DFT results

| crystal | symmetry | system | theory | remark | result | expt. |
|---|---|---|---|---|---|---|
| Al(N(CH3)2) adsorbed on Al/Ir-terminated IrAl(110) | - | - | r2SCAN+rVV10//rev-vdW-DF2 | the same calculation in rev-vdW-DF2 missed its lab check | formation energy relative to Al(s), CH4(g), NH3(g) and H2(g) -0.32 eV | - |
| amorphous In-Zn oxide (In:Zn = 1:2) | - | O atom (bonded to 3 In and 2 Zn; 3.43 Å from the defect) at an O vacancy holding two H (charge +2; as one H on metal and a hydroxyl; the missing O was bonded to 2 In and 2 Zn; nearest metals Zn at 2.0 Å, In at 2.1 Å, In at 2.6 Å, Zn at 3.0 Å and Zn at 3.0 Å) | DFT (r2SCAN) | such values missed their lab check; a learned potential made the glass | ¹⁷O QCC (C_Q) -1.60 MHz; EFG tensor asymmetry 0.51 | - |
| gas-phase conversion of Rh(CH2CHCH2)(CO)2 to RhI(CO)2 via protonolysis by HI with release of CH3CHCH2 | - | - | ωB97X-D3(BJ) | - | S(TS) − ΣS(isolated starting reactants) at 298 K and 1 bar for step 1 of 2 on the singlet path -151.8 J/(mol K); zero-point correction to the barrier measured from the separated reactants for step 1 of 2 on the singlet pathway 4.7 kJ/mol | - |
| clean Ru(0001) surface | - | surface Ru atom (bonded to 9 Ru, and to Mo of the adsorbate; level with the adsorbate-free surface's top heavy atom) beside the adsorbed product of the step MoCl4* → MoCl3* + Cl* (earlier: MoCl5 dissociates at its bond to Cl), coverage 0.99 per nm² | r2SCAN ΔSCF on r2SCAN+rVV10 geometries | its lab check passed, but had no case like this; the product may have lower forms | Ru 3d5/2 core-level binding energy (CLBE, Fermi-level reference, aligned to one measured peak) 280.04 eV; ruthenium 3d5/2 core-electron binding energy shift (ΔCEBE) from the same level in the substrate 0.05 eV; Ru 3d5/2 CLS in the initial-state approximation, relative to the substrate peak -0.13 eV; ΔBE_final(Ru 3d5/2) vs. substrate peak 0.18 eV | - |
| gas-phase reaction In(OiPr) → In(OH) + propene | - | - | transition-state theory on CCSD(T)//PBE0-D3(BJ) | not checked against measurements | log10(k∞/s⁻¹) at 200 °C -15.5; log10(k∞/s⁻¹) at 300 °C -10.4; log10(k∞/s⁻¹) at 400 °C -6.8 | - |
| ordered Hf0.5Zr0.5O2 | No. 7 | H interstitial paired with a native O interstitial, polar orthorhombic phase, Hf and Zr in alternate (001) planes, charge -1, at a 3-fold site of O, C1 symmetry, local vibrational mode: the highest of 3 found about its light atoms, mainly a stretch of O-H | DFT (r2SCAN) | further local modes may be missing | fractional contribution of the defect's hydrogen atom to the kinetic energy of the mode 0.94; fractional contribution of the defect's oxygen atom to the kinetic energy of the mode 0.06 | - |
| clean NiAl(110) surface | - | C atom (in C2H5; bonded to 2 H and C, and to Al and 2 Ni of the surface) of reacted GaEt3 (split into C4H10Ga (on Al and Ni) and C2H5 (on Al and Ni)), coverage 1.08 per nm² | PBEsol ΔSCF on r2SCAN+rVV10 geometries | its lab check passed, but had no case like this; other products may be lower | C 1s core-level binding energy (CLBE, Fermi-level reference, aligned to one measured peak) 284.05 eV | - |
| Y2Mo3Si4 | P21/c | r2SCAN structure, axes c < a < b | r2SCAN + spin-orbit coupling + Boltzmann transport with a constant mean free path | the same calculation in r2SCAN missed its lab check | apparent Hall density at T = 295 K based on the magnitude of the average R_H 0.421 ×10²² cm⁻³; Hall mobility at 295 K normalized to a 1 nm mean free path 2.71 cm²/Vs | - |
| InGaZnO4 (amorphous, quench rate = 3 K/ps) | - | O atom (neighbours Zn at 1.99 Å (which has 4 O), In at 2.04 Å (4 O), In at 2.10 Å (5 O); 2.31 Å from the defect) at an O vacancy (charge +2; the missing O was bonded to 2 In, 1 Ga and 1 Zn; nearest metals In at 2.3 Å, Zn at 2.4 Å, In at 2.4 Å, Ga at 2.7 Å and Zn at 3.2 Å) | HSE06 ΔSCF on r2SCAN geometries | not checked against measurements; a learned potential made the glass; without the cell's charged background, about 0.2 eV higher per unit of positive charge | O 1s XPS binding energy shift vs. the mean over O atoms in the defect-free film 0.42 eV | - |
| interface model of monoclinic HfO2(001) on a-SiO2 | - | O atom (bonded to 4 Hf at 2.15 to 2.32 Å; 5.4 Å into the monoclinic HfO2 from the interface) in a stack | HSE06 ΔSCF | atoms' shifts narrowly missed their lab check; one small model of the interface | O 1s core-electron binding energy (CEBE) minus its mean inside the monoclinic HfO2 0.29 eV | - |
| EtOH adsorbed on bare monoclinic HfO2(-111) | - | coverage 0.76 per nm², intact | rev-vdW-DF2//r2SCAN+rVV10 | - | adsorption energy, negative when adsorption is favourable -1.42 eV | - |
| rutile TiO2 with 2 Ti replaced by In and 2 interstitial lithium in a supercell of 8 formula units | - | lowest arrangement found, stress-free, space group C2, the ideal rutile cell's axes a ≤ b | DFT (PBEsol) | not checked against measurements; undoped rutile TiO2 comes out much too soft; includes local shifts around the defects | mean polar displacement Δ_Ti along a 0.000 Å; mean polar off-centring of titanium along the b axis 0.000 Å; mean polar off-centring of titanium along the c axis 0.017 Å | - |
| gaseous MoF4 | - | - | PBE0-D3(BJ) | - | μ 0.01 D; HOMO energy (E_HOMO) -7.46 eV; theoretical energy gap between the HOMO and LUMO 4.89 eV; vibrational zero-point energy 19.9 kJ/mol; standard absolute entropy, 298 K 343 J/(mol K) | - |
| substitutional N at the O site in a-InGaZnO with In:Ga:Zn = 1:2:1 | - | mean over sites, Fermi level at the conduction band minimum, against ½N2 and ½O2 | DFT (r2SCAN) | a learned potential made the glass; not checked against measurements, and a related check on crystals missed; a single hole may be bound too weakly | formation energy of the defect in the 0 charge state 4.51 eV | - |
| hydroxylated monoclinic ZrO2(-111), with 4.5 bridging OH per nm² | - | reaction O-H* + Ru(dmpd)2 → O-Ru(dmpd)* + Hdmpd (Ru(dmpd)2 = bis(2,4-dimethylpentadienyl)ruthenium), 1.33 nm² cell | rev-vdW-DF2//r2SCAN+rVV10 | not checked against measurements | reaction energy with the products still adsorbed, referenced to the separated reactants -0.29 eV; overall reaction energy, separated reactants to separated products 0.96 eV; ΔE_rxn (separated reactants → separated products, surface annealed) 0.23 eV; energy cost of desorbing the volatile by-product 1.24 eV | - |
| amorphous Si3N4 surface with 4.3 NH2 nm⁻² and 4.3 NH nm⁻² | - | inhibitor layer of butanethiol (bound by BuSH + NH2* → C4H9S* + NH3), 1.16 nm² cell, 0.9 molecules per nm² | r2SCAN+rVV10 | one patch of a glass that a learned potential made; the slab has a lower form; this layer may not form | mean S–Si bond distance between adsorbate and surface 2.15 Å; mean net Bader charge of the largest adsorbed fragment per molecule -0.73 e; dipole moment change per cell with respect to the uninhibited surface (positive end outward = positive) -0.18 e Å | - |
| LaAuSn | No. 186 | - | DFT (r2SCAN) | - | unit-cell parameter a 4.760 Å; unit-cell edge length c 8.074 Å | a = 4.738, c = 7.863 Å (LiGaGe-type hexagonal, single crystal, 296 K, single-crystal XRD) |
| the reaction NiCl2* + SiI3* → NiCl* + SiClI3* on Ni-terminated δ-Ni2Si(100) (axes b < a < c) | - | - | RPBE//rev-vdW-DF2 | the path may rise further; only an estimate, as no saddle converged; further bonds break past the saddle | energy barrier measured from the isolated adsorbed reactants 1.32 eV | - |
| amorphous In-Ga-Zn oxide (In:Ga:Zn = 5:1:6) | - | In atom (with a share of the trapped electrons; neighbours O at 2.10, 2.16 and 2.23 Å; nearest metal Zn at 2.56 Å; 3.57 Å from the defect) at interstitial H (charge -1; as a hydroxyl; nearest metals In at 2.2 Å, Zn at 2.4 Å, Zn at 2.5 Å, In at 2.5 Å and In at 2.9 Å) | LAK on r2SCAN geometries | such values missed their lab check, which had only other elements; a learned potential made the glass; metals trap two of the electrons, and in HSE06 such forms are almost never as stable as charge +1; includes a lasting rearrangement of the glass | QCC C_Q for In-115 -416 MHz; EFG tensor asymmetry 0.48 | - |
| rutile cell of 8 TiO2 formula units with 1 Ti replaced with Mg and 1 O atom removed | - | lowest arrangement found, (001) film at +2% biaxial strain, space group Cm, the ideal rutile cell's axes a ≤ b | DFT-LDA | the same calculation in PBEsol on the r2SCAN+rVV10 structure missed its lab check | aa component of the electronic dielectric tensor 5.90; high-frequency dielectric constant along b 5.90; high-frequency dielectric constant along c 6.86 | - |
| aqueous cleavage of the Si-O bond of Si(OH)-O at a corner of the prism Si6O9, on the edge between its two triangles, whose other corners bear H (a cluster model of SiO2) by water (helped by H3PO4) | - | 3 further explicit waters, etchant at 1 mol/L, associative path | ωB97M-V/C-PCM//B3LYP-D4 | this method missed its lab check | maximum Gibbs energy rise from the reactants or any minimum to a later transition state at 25 °C 108.6 kJ/mol; log10 of the per-bond transition state theory rate in s⁻¹ at 25 °C in 1 M etchant -6.2 | - |
| gas-phase reaction Ge(OtBu)4 → Ge(OH)(OtBu)3 + Me2C=CH2 | - | - | PBE0-D3(BJ) | - | size of the imaginary frequency along the reaction coordinate at the transition state 1388 cm^-1; r‡(C···H), breaking 1.251 Å; r‡(O···C), breaking 2.190 Å; O-H distance of the forming bond at the TS 1.420 Å | - |
| Si0.5Ge0.5(100), with OH on each dimer's Si and H on its Ge, on alternate sides of the row | - | surface Ge atom (bonded to H, 2 Ge and Si; 1.5 Å below the surface's top heavy atom) | r2SCAN on r2SCAN+rVV10 geometries | one random arrangement of the alloy | initial-state Bader charge of Ge (no core hole) 0.20 e; final-state Bader charge of Ge, including the core-hole charge -0.18 e | - |
| the gas-phase protolysis Zn(C2H5)2 + HCOOH → Zn(C2H5)(HCOO) + C2H6 | - | - | ωB97X-D3(BJ) | - | Zn-O bond length in the first product (bond formed by the reaction) 2.06 Å; Mayer bond order (MBO) of the newly formed Zn–O bond in the first product 0.89; Hirshfeld stockholder charge on the first product's zinc atom 0.55 e; new H–C bond length in the second product 1.10 Å; H–C Mayer bond order in the second product (new bond) 0.98 | - |
| a single Cu adatom at an A step (with a square microfacet) of Pt(111) | - | - | RPBE | the same calculation in r2SCAN+rVV10 missed its lab check on barriers | upper-terrace surface diffusion activation energy, hop mechanism 0.165 eV; edge-diffusion activation barrier at the lower step edge (hop mechanism) 0.536 eV; descent saddle-point energy for the hop mechanism, relative to the upper-edge adsorption site 0.225 eV; saddle-point energy for hopping down the step relative to the terrace-diffusion saddle point -0.015 eV; step-descent barrier by exchange, from the upper step edge 0.550 eV; additional step-edge barrier for exchange descent, taken as descent saddle energy minus terrace saddle energy 0.310 eV | - |
| gaseous SiMeEt | - | name: ethyl(methyl)silicon | ωB97M-V without VV10//ωB97X-D3(BJ) | - | electric dipole moment 1.24 D | - |
| amorphous 2:1:1 indium-gallium-zinc oxide | - | O atom (bonded to 2 Ga and 1 Zn at 1.84 to 1.97 Å), defect-free, quenched sample 1 | DFT (r2SCAN) | such values missed their lab check; a learned potential made the glass | ¹⁷O QCC (C_Q) 3.79 MHz; EFG tensor asymmetry 0.86 | - |
| the transition state of the gas-phase ligand exchange HfI4 + Si2H6 → HfHI3 + SiH3SiH2I | - | singlet path | ωB97X-D3(BJ) | - | bond-breaking Hf···I distance 2.84 Å; Mayer bond order for the Hf-I bond being cleaved 0.66; bond-breaking Si···H distance 1.65 Å; Mayer bond order for the Si-H bond being cleaved 0.45; r(Hf–H) for the bond being formed 1.96 Å; MBO of the forming Hf–H bond 0.41 | - |
| H-terminated Si(110) (one H per surface Si atom) | - | etch step (*Si)(*SiH)2SiH + HF(g) + HF(g) → (*Si)(*SiH)2SiF + HF(g) + H2(g) (HF replacing H, with a second HF as the proton's relay), 1.25 nm² cell | r2SCAN+rVV10 | this method missed its lab check on barriers | activation barrier relative to the adsorbed reactants 1.27 eV; transition state energy E_TS referenced to the free reactants 0.72 eV; reverse barrier height measured from the adsorbed product state 2.08 eV | - |
| amorphous In-Ga-Zn oxide (In:Ga:Zn = 2:2:1) | - | Ga atom (bonded to 4 O at 1.81 to 1.87 Å) (the lower in coupling of 2 such), defect-free, quenched sample 3 | LAK on r2SCAN geometries | such values missed their lab check; a learned potential made the glass | C_Q (e²qQ/h) of ⁷¹Ga -16.0 MHz | - |
| amorphous SiO2 with 4.1 OH per nm² | - | band of the symmetric Si-C stretch of CH3 bonded to Si (mixed with the motion of the slab's own bonds; one mode per cell) at the reacting site after the step O-H* + SiMe3(NMe2) → O-SiMe2(NMe2)* + CH4, 1.5 nm² cell | DFT (PBEsol) | one small patch, and a learned potential made the glass; the product may have lower forms | average length of the bonds undergoing the stretching vibration 1.857 Å | - |
| electron-induced breakup of a free V(NH2) molecule into atomic vanadium, the NH2⁺ cation and 2 outgoing electrons | - | - | ωB97M-V//ωB97X-D3(BJ) | not checked against measurements; a ground state's spin is unsure | thermochemical threshold E_th(0 K) 14.44 eV | - |